SCAN0 gives Cu$_{4}$ZnHgGe$_{2}$S$_{2}$Se$_{6}$ (Cm) (+1.5% biaxial strain parallel to (001)) a calculated smallest direct gap of 1.521 eV.
Experimentally, LaTaO4 (P21/c) has a volume of 13.59 Å³/atom (diffraction). MACE-MPA-0 (machine-learned potential) predicts that monoclinic lanthanum orthotantalate has a volume of 14.0 Å³/atom.
r2SCAN meta-GGA predicts that MnMo3Ga4 (P4/mmm) (remark: not the ground state) has a magnetic moment of 0.49 μB/atom.
In experiments on ZnSe (cubic, F-43m), the band gap is 2.6 eV. HSE06 hybrid DFT predicts that zinc(II) selenide (P6$_{3}$mc) has a calculated band gap of 2.34 eV.